Computed values

- YRhC2 (Amm2): DFT-r2SCAN unit cell dimension a 3.520 Å, unit-cell edge length b 4.666 Å, unit cell dimension c 6.497 Å, calculated density 6.719 g cm⁻³, average nearest-neighbor distance ⟨dNN⟩ 1.865 Å, minimum first-shell coordination distance d_min of Rh 2.064 Å
- CuOTeY (P4/nmm): TASK theoretical electronic band gap 2.13 eV
- AlRuW (P3₁12): DFT-PBEsol average volume per atom 14.4 A^3/atom
- zinc oxide (F4̄3m): DFT (LDA) average volume per atom 11.5 A^3/atom; vs experimental value: ZnO (P63mc): volume 11.90 Å³/atom (293 K, diffraction)
- AgAuTi (I4mm): rev-vdW-DF2 net magnetic moment μ 0.13 μB/atom
- Ag₃BiO₆Tl₂ (C2/m), +1.6% biaxial strain in the (100) plane: DFT-PBEsol wavenumber of the lowest-lying optical phonon at the Brillouin zone centre (negative if imaginary) 13.67 cm⁻¹
- LaLuO₂ (R3̄m): SevenNet-l3i5 (machine-learned potential) K0 111 GPa
- LiNSTh (R3̄m): PET-MAD-S 1.6 (machine-learned potential) formation enthalpy -2.03 eV atom⁻¹